compound & symmetry & case & method & remark & result & measured \\
\hline
cubic ZrTi & Pm-3m, #221 & external pressure of 10 GPa & rSCAN & - & density of states within about 0.2 eV of the Fermi level 1.758 states/eV per atom; mean Fermi velocity 3.600 10⁵ m/s & - \\
NbP & P63/mmc & started as wurtzite & AM05 & - & density of states within about 0.2 eV of the Fermi level 0.491 states/eV per atom; shear modulus (Hill average) 42.14 GPa; Young's modulus (Hill average) 115.4 GPa; energy relative to the I41md structure 535.1 meV/atom; Poisson's ratio (Hill average) 0.369 & - \\
orthorhombic LaMnSi2 & Cmcm, #63 & biaxially strained by -2% in the (010) plane & PBE & - & density of states within about 0.2 eV of the Fermi level 0.322 states/eV per atom; spin polarisation near the Fermi level -7.63 %; largest spin moment on one atom 2.162 μB & unstrained LaMnSi2 (Cmcm): ordered moment 2.07 μB (for Mn, 2 K, neutron powder diffraction) \\
TaWS4 & - & 2D slab, uniaxial ΔL/L0 = -0.75% along the in-plane direction orthogonal to a shortest lattice vector & PBEsol & - & density of states within about 0.2 eV of the Fermi level 0.414 states/eV per atom; energy relative to the unstrained cell 0.752 meV/atom; uniaxial stress, positive in tension -0.960 N/m & - \\
orthorhombic TaMoGeSi3 & Amm2, #38 & - & r2SCAN & - & density of states within about 0.2 eV of the Fermi level 0.248 states/eV per atom & - \\
β-tin Si & I41/amd & - & TPSS & - & density of states within about 0.2 eV of the Fermi level 0.352 states/eV per atom; mean Fermi velocity 12.57 10⁵ m/s & - \\
hexagonal ZrNiCu & P-62m, #189 & +1.5% uniaxial deformation along [1-100], cell otherwise fixed & LDA & - & density of states within about 0.2 eV of the Fermi level 0.747 states/eV per atom & - \\
NaSn2As2 & R-3m & - & PBEsol & - & density of states within about 0.2 eV of the Fermi level 0.319 states/eV per atom & - \\
orthorhombic CrTi2HfN4 & Pmmm, #47 & biaxially strained by -1% in the (001) plane & PBEsol & - & density of states within about 0.2 eV of the Fermi level 0.377 states/eV per atom; spin polarisation near the Fermi level -4.70 %; largest spin moment on one atom 1.744 μB; energy relative to the unstrained cell 3.748 meV/atom; mean in-plane stress, positive in tension -6.059 GPa & - \\
ZrNb2C3 & P-3m1 & - & revPBE & - & density of states within about 0.2 eV of the Fermi level 0.305 states/eV per atom & - \\
rhombohedral AlAg & R-3m, #166 & lattice fixed to that of AlCu & MS2 & - & density of states within about 0.2 eV of the Fermi level 0.315 states/eV per atom & - \\
cubic BaGd & Pm-3m, #221 & biaxially strained by +1% in the (001) plane & r2SCAN & doubtful & density of states within about 0.2 eV of the Fermi level 1.113 states/eV per atom; spin polarisation near the Fermi level 10.48 % & - \\
Ba2RuNbO6 & P4/mmm & +2% uniaxial strain along [110] & PBEsol & - & density of states within about 0.2 eV of the Fermi level 0.333 states/eV per atom; spin polarisation near the Fermi level -15.07 %; largest spin moment on one atom 0.727 μB; energy relative to the unstrained cell 3.819 meV/atom; uniaxial stress, positive in tension 4.787 GPa & - \\
rhombohedral Ti4VC5 & R-3m, #166 & - & PBEsol & - & density of states within about 0.2 eV of the Fermi level 0.250 states/eV per atom & - \\
In2SbBi & P21/m & - & TPSS & - & density of states within about 0.2 eV of the Fermi level 0.269 states/eV per atom & - \\
D03 Fe3Si & - & - & PBE & - & density of states within about 0.2 eV of the Fermi level 0.748 states/eV per atom; mean Fermi velocity 2.599 10⁵ m/s; spin polarisation near the Fermi level -12.16 %; largest spin moment on one atom 2.509 μB & ordered moment 1.2 μB (for Fe) \\
tetragonal KNi2Se2 & I4/mmm, #139 & +2.4% biaxial strain in (001), no Poisson relaxation & LDA & - & density of states within about 0.2 eV of the Fermi level 1.098 states/eV per atom & - \\
B2 PdAl & - & - & PW91 & - & density of states within about 0.2 eV of the Fermi level 0.315 states/eV per atom; mean Fermi velocity 10.54 10⁵ m/s & - \\
hexagonal Ti3Ni3GeSi2 & P-62m, #189 & external pressure of 12 GPa & TPSS & - & density of states within about 0.2 eV of the Fermi level 0.571 states/eV per atom & - \\
hexagonal WZrS2Te2 & P-6m2, #187 & - & r2SCAN & - & density of states within about 0.2 eV of the Fermi level 0.505 states/eV per atom & - \\
NiCu3 & I4/mmm & - & r2SCAN & - & density of states within about 0.2 eV of the Fermi level 0.421 states/eV per atom; mean Fermi velocity 5.941 10⁵ m/s & - \\
HfZrCN & R3m & - & LDA & - & density of states within about 0.2 eV of the Fermi level 0.236 states/eV per atom; mean Fermi velocity 8.570 10⁵ m/s & - \\
In2PSb & R-3m & +3% biaxial strain in the (0001) plane & PBEsol & - & density of states within about 0.2 eV of the Fermi level 0.518 states/eV per atom; mean Fermi velocity 7.754 10⁵ m/s; energy relative to the unstrained cell 10.72 meV/atom; mean in-plane stress, positive in tension 2.455 GPa & - \\
MnCoPdNi & Pmm2 & -1% biaxial strain in the (010) plane & PBE & - & density of states within about 0.2 eV of the Fermi level 0.712 states/eV per atom; mean Fermi velocity 3.155 10⁵ m/s; spin polarisation near the Fermi level -55.53 %; largest spin moment on one atom 3.587 μB; energy relative to the unstrained cell 0.895 meV/atom; mean in-plane stress, positive in tension -1.794 GPa & - \\